Calculated properties

compound & symmetry & case & theory & remark & result & experiment \\
\hline
orthorhombic In$_3$GeO$_6$ & Cmc2$_1$ & - & r²SCAN & - & ΔE$_f$ -1.67 eV atom⁻¹ & - \\
tetragonal Ga$_4$SiSb$_2$Te & I$\bar{4}$2m & - & phonons at Γ and the response to a field (r²SCAN+rVV10) & - & relative permittivity ε$_r$ (static, AMSET input) 15.3; effective polar phonon energy 24 meV & - \\
spinel Lu$_2$CdSe$_4$ & - & - & perturbation theory (r²SCAN) & - & ion-clamped dielectric constant passed to AMSET 6.5 & - \\
monoclinic gold indium selenide AuInSe$_2$ & Cc & - & r²SCAN & - & net magnetic moment μ 0.00 μ_B/atom & - \\
tetragonal Hf-Ag compound HfAg$_3$ & P4/mmm & - & r²SCAN+D4 & - & ratio of the second-largest to the largest principal plasma energy 1; planar-surface α$_s$ 29 % & - \\
Ga3AlSb4 & P-43m & - & G0W0@r²SCAN (with r²SCAN's spin-orbit coupling added) & - & computed direct bandgap E$_g$,dir (G0W0 with SOC) 0.91 eV; computed energy of the minimum direct gap above E$_g$ in G₀W₀ with SO coupling 0.00 eV & - \\
trigonal nickel gold antimonide NiAuSb$_2$ & P$\bar{3}$m1 & - & r²SCAN & - & calculated density 10.18 g/cm^3; energy relative to competing phases 12 meV per atom; crystal binding energy relative to isolated atoms 3.43 eV atom⁻¹; DOS(E$_F$) 0.40 per eV per atom & - \\
tetragonal lithium cadmium tin sulfide Li$_2$CdSnS$_4$ & I$\bar{4}$2m & - & r²SCAN+rVV10 & - & phonon thermal conductivity κ$_{ph}$ in the direction where it is highest, from the Boltzmann equation with r2SCAN at room temperature 8.73 W/(m·K) & - \\
Al4Se3S & P63mc & - & r²SCAN+rVV10 & - & calculated density 3.23 g/cm^3; energy relative to competing phases 27 meV per atom; crystal binding energy relative to isolated atoms 4.13 eV atom⁻¹ & - \\
tetragonal rubidium cadmium tin sulfide Rb$_2$CdSnS$_4$(1 1 0) surface & I$\bar{4}$2m & - & r²SCAN & - & ionization potential 3.78 eV & - \\
orthorhombic LaGeBi & Cmcm & wavelength: 633, thickness: 10 & r²SCAN & - & CIELAB yellow-blue coordinate b* 1; C* 3; planar-surface α$_s$ 42 %; daylight transmittance at a film thickness of 10 nm 31 %; width of the spectral range with hyperbolic behavior 0.27 eV; variation of reflectance R with polarisation at 633 nm 11 points & - \\
Bi2CuSe3Cl & P21/m & - & HSE & - & computed E$_g$ 0.78 eV & - \\
orthorhombic La4AuTe3 & Cmmm & temperature: 300 & Boltzmann equation in PET-OMat, on a structure that the potential relaxed and DFT didn't & without scattering by electrons or spins; metallic, and in good metals electrons carry most of the heat; the lattice part leaves out scattering by electrons, so may be too high & MLIP-BTE κ$_l$ ∥ b at room temperature 8.00 W/(m·K); MLIP-based BTE lattice thermal conductivity along c at room temperature 8.34 W/(m·K) & - \\
FeB2 & Pnma & - & r²SCAN, from the elastic constants & - & polycrystalline longitudinal sound velocity 10.50 km/s; shear-wave speed in the polycrystal 6.49 km/s; θ$_D$ from the elastic constants C$_{ij}$ 1108 K & - \\
cubic erbium indium nitride Er$_3$InN(1 0 0) surface & Pm$\bar{3}$m & - & GGA-PBEsol & - & surface energy per unit area 1.32 J/m2 & - \\
monoclinic manganese cobalt silicide MnCoSi$_2$ & P2$_1$ & - & r²SCAN & - & net magnetic moment μ 0.51 μ_B/atom & - \\
ZnNi4O5 & C2/m & - & r²SCAN+U, at 300 K with vibrations & - & r2SCAN+U volume at room temperature including vibrational effects 9.39 Å³/atom & - \\
Ti3GaC & Pm-3m & - & r²SCAN & - & bulk modulus B 164 GPa & - \\
monoclinic strontium molybdenum oxide SrMo$_5$O$_8$ & P2$_1$/c & - & HSE & - & ε$_s$ 18.7 & - \\
cubic magnesium tin oxide Mg$_2$Sn$_3$O$_8$ & P4$_3$32 & - & HSE & - & computed direct band gap 4.22 eV & - \\
alpha-titanium silicon carbide & - & - & rev-vdW-DF2 & - & atomic volume 11.9 Å³/atom & volume 11.89 Å³/atom (diffraction) \\
orthorhombic TiGeO$_4$ & Cmmm & temperature: 300, grain: 20 & Boltzmann equation in PBEsol & - & average phonon thermal conductivity at room temperature from Boltzmann transport with the PBEsol functional 16.64 W/(m·K); lattice thermal conductivity along the least conductive direction at room temperature (BTE, PBEsol) 10.71 W/(m·K); max/min anisotropy ratio of κ$_{lat}$ at room temperature from Boltzmann transport calculations using the PBEsol functional 2.30; PBEsol-BTE average phonon linewidth normalized by frequency at room temperature 2.64 %; κ$_C$/(κ$_P$ + κ$_C$) at room temperature (PBEsol phonon BTE) 3.04 %; average lattice thermal conductivity for a grain size of 20 nm at room temperature (BTE, PBEsol) 7.96 W/(m·K) & - \\
monoclinic BiAl(BO3)2 & C2 & - & HSE & - & computed direct band gap 6.03 eV & - \\
monoclinic lanthanum rhodium antimonide LaRh$_3$Sb$_2$ & C2/m & - & r²SCAN & - & bulk modulus B 138 GPa & - \\
ScCoRu & Cmcm & - & r²SCAN & - & net magnetic moment μ 0.50 μ_B/atom & - \\
cubic erbium vanadium oxide Er$_2$V$_2$O$_7$ & Fd$\bar{3}$m & - & r²SCAN & - & bulk modulus B 219 GPa & - \\
K2ZnO2 & Ibam & (121) surface & r²SCAN & - & surface energy per unit area 0.45 J/m2 & - \\
MgSiN2 & Pna21 & temperature: 300 & Boltzmann equation in PET-MAD, on a structure that the potential relaxed and DFT didn't & - & MLIP-BTE fraction of phonon thermal conductivity arising from intermode tunneling at room temperature 0.69 %; fractional four-phonon scattering rate Γ$_4$/Γ$_{tot}$ of heat-carrying phonons at room temperature from the Boltzmann transport equation (BTE) using an ML interatomic potential 2.0 %; MLIP-BTE mean free path Λ$_{50}$ at 50% thermal conductivity accumulation at room temperature 181.0 nm; κ$_{ph}$(300 K) along a from Boltzmann transport with a machine-learned force field 46.32 W/(m·K); MLIP-BTE κ$_l$ ∥ b at room temperature 49.89 W/(m·K); MLIP-based BTE lattice thermal conductivity along c at room temperature 49.50 W/(m·K) & - \\
rhombohedral GeAs$_2$S$_6$ & R3 & - & r²SCAN+rVV10 & - & bulk modulus B 25 GPa & - \\
hexagonal Pm-Er compound Pm$_3$Er(0001) surface & P6$_3$/mmc & - & r²SCAN & - & work function Φ 3.34 eV & - \\
orthorhombic strontium nickel germanide SrNiGe$_2$ & Cmcm & - & r²SCAN & - & net magnetic moment μ 0.00 μ_B/atom & - \\
Gd2HfO5 & Cmcm & - & Boltzmann equation in the hybrid HSE06 & - & relative weight of the Wigner coherence term in κ$_{lat}$ at room temperature (BTE with the HSE06 hybrid functional) 3.48 %; HSE06 average phonon linewidth-to-frequency ratio at room temperature 1.8 % & - \\